(0 1 0)-oriented TaTiSi4 surface [Amm2], 3.5 Å film
functional: PBEsol
mean distance to the nearest neighbour: 2.471 Å
distance between the film's outermost nuclei: 3.211 Å
shortest distance between two atoms: 2.372 Å

ferroelectric lithium tantalate [R3c]
functional: HSE06@PBE
calculated band gap: 5.58 eV
lab value: band gap 4.5 eV (UV absorption edge)

Sr4Te3S [Pm-3m]
functional: r²SCAN
longitudinal speed of sound in a polycrystal: 3.962 km/s
transverse speed of sound in a polycrystal: 2.338 km/s
elastic Debye temperature: 234.9 K

CaLiP [P-62m]
functional: HSE06@PBE
calculated smallest direct gap: 2.321 eV